* trigonal Al$_{3}$PAs$_{2}$ in P3m1, (11$\bar{2}$0) face, 10.0 Å thick layer: PBE surface energy σ 0.75 J m-2
* tetragonal CdS in I4/mmm, gallium dopant on a cadmium site (GaCd), doped at 1 in 16, biaxially strained by +3% in the (001) plane: PBEsol computed gap between the highest occupied and lowest unoccupied levels 0.000 eV
* HgZn3Se4 in Cm: PBE volume 25.3 Å^3/atom
* MnCu in R-3m, (10-10) surface, 5.6 Å film: rev-vdW-DF2 (remark: doubtful) E$_{vac}$ − E$_{F}$ 4.81 eV
* tetragonal MgIn$_{3}$ in I4/mmm, (100) face, 11.5 Å thick layer: PBE density of states within about 0.2 eV of the Fermi energy 0.402 states/eV per atom
* rhombohedral ScInO$_{3}$ in R32: MACE-MPA-0+D3(BJ) (machine-learned potential) volume 12.4 Å^3/atom
* monoclinic ordered W$_{0.6}$Mo$_{0.4}$N in Cm: r2SCAN density of states within about 0.4 eV of the Fermi energy 0.512 states/eV per atom
* tetragonal MgCu$_{2}$ZrC$_{2}$ in P4/mmm, neutral antisite magnesium on the zirconium sublattice (MgZr), supercell size: 24 atoms: PBE mean radial shift ⟨Δr⟩ of the defect's first neighbours (negative if inward) 0.064 Å, maximum host-atom displacement Δr$_{max}$ 0.064 Å
* monoclinic GaAlO$_{3}$, (110) face, 11.6 Å thick layer: PBEsol ionization energy 5.93 eV
* monoclinic MgGeO$_{3}$ in C2/m, (100) face, 5.3 Å thick layer: PBEsol ionization energy 6.51 eV
* γ-Ni: LDA magnetization M 0.60 μB/atom [experimental value: saturation moment per atom = 0.6155 μB]
* orthorhombic Zr$_{2}$TiSnN$_{4}$Cl$_{4}$ in Fmm2, two-dimensional crystal, 3-layer: LDA (remark: doubtful) conduction band minimum below the vacuum level 5.61 eV
* InSb-I, (110) face, 9.1 Å thick layer: RPBE computed band gap E$_{g}$ 0.86 eV [experimental value: bulk InSb (sphalerite, F-43m): band gap = 0.17 eV (300 K, direct)]
* marcasite FeTe2 in Pnnm, neutral O interstitial, 24-atom cell: PBEsol density of states within about 0.4 eV of the Fermi energy 0.349 states/eV per atom
* CrB-type TaB, (001) face, 4.7 Å thick layer: WC computed band gap E$_{g}$ 0.00 eV [experimental value: bulk TaB (Cmcm): band gap = 0 eV (a metal, no gap)]
* trigonal Ti$_{3}$SnS$_{8}$ in P$\bar{3}$m1: optB88-vdW computed band gap E$_{g}$ 0.00 eV